At the LDA level, AgCl5Li4 (space group R-3m) shows a formation energy per atom of -1.79 eV per atom.

At the r2SCAN level, N4Ta3W (space group Imm2) (biaxially strained by +1% in the (010) plane) shows a lattice parameter a of 2.960 angstrom, a lattice parameter b of 11.46 angstrom, a lattice parameter c of 5.108 angstrom, a density of 15.01 g/cm³, a mean NN distance of 2.221 angstrom and a minimum first-shell coordination distance d_min of Ta of 2.215 angstrom.

According to PET-OMAD-S (machine-learned potential), Al3PSb2 (space group I4/mmm) has a mean atomic volume of 20.8 Å³/atom.

As measured, BiNbO4 (Pnna) has a highest zone-centre phonon of 894 cm⁻¹ (powder, Raman scattering at room temperature). According to SevenNet-0 (machine-learned potential), bismuth niobate (space group P-4m2) (remark: without LO-TO splitting) has a highest-frequency Γ mode without LO–TO splitting of 598 cm-1.

At the PBEsol level, AlInN2 (space group P3m1) (remark: doubtful) shows a static dielectric constant κ of 10.9.

According to PBEsol, yttrium oxyorthogermanate (space group C2/c) (biaxially strained by -2.4% in the (100) plane) has a longest Y bond length in the first coordination shell of 2.486 angstrom and an out-of-plane strain ε⊥ for the (100) orientation of 1.392 %.

At the PBEsol level, O6WYbZr (space group P4mm) (remark: doubtful) shows a mean NN distance of 1.985 angstrom.

At the PBE level, HfO6Sr2Ti (space group P4/mmm) shows an electron effective mass m* of 0.62 m₀.